Simulation summary

Task: estimate the PET-OMAD-S (machine-learned potential) result for CSiTi2 MAX phase.
Answer: volume 12.6 Å³ per atom

Q: What does DFT-LDA give for H4Si (I-43m, no. 217) (-0.8% equibiaxial strain in (111))?
A: The computed band gap is 5.47 eV.

Task: estimate the HSE06 hybrid DFT result for MgCdZn3Se5 (Imm2).
Answer: computed band gap 2.25 eV

Q: What does BEEF-vdW give for O2Ti (Fd-3m, no. 227)?
A: The bulk modulus is 88 GPa.
In experiments on O2Ti (rutile, P42/mnm), the bulk modulus is 217.1 GPa.

Q: What does HSE06 hybrid DFT give for CoFe8MnPd2 (I4mm, no. 107)?
A: The net moment is 2.53 μB per atom.

Task: estimate the rVV10 result for 2H-Te2V.
Answer: computed band gap 0.00 eV

Task: estimate the PET-OMat-S (machine-learned potential) result for CoPt9W2 (P4/mmm, no. 123).
Answer: lowest optical phonon at the zone centre (negative if imaginary) 57.72 cm⁻¹

Q: What does HSE06 hybrid DFT give for Fe2IrPt3Rh3 (Cm, no. 8) (+0.5% equibiaxial strain in (010)) (remark: not the ground state)?
A: The computed band gap is 0.00 eV.

Task: estimate the r2SCAN+D3(BJ) result for C6H6TlIO2 (P-1, no. 2) (same cell size and shape as C6H6AlIO2).
Answer: computed smallest direct gap 2.975 eV

Task: estimate the DFT (PBEsol) result for Li2MgS4Sn (Pc, no. 7).
Answer: mean electron mass 0.41 electron masses

Q: What does rVV10 give for C10H20N6NiO8S2 (P-1, no. 2) (external pressure of 1 GPa)?
A: The volume is 8.7 Å³ per atom.
Measurements on C10H20N6NiO8S2 (P-1) at ambient pressure find a volume of 9.36 Å³/atom (293 K, diffraction).

Task: estimate the LAK result for As4BGa4P (Imm2, no. 44) (+2% equibiaxial strain in (100)).
Answer: computed band gap 0.68 eV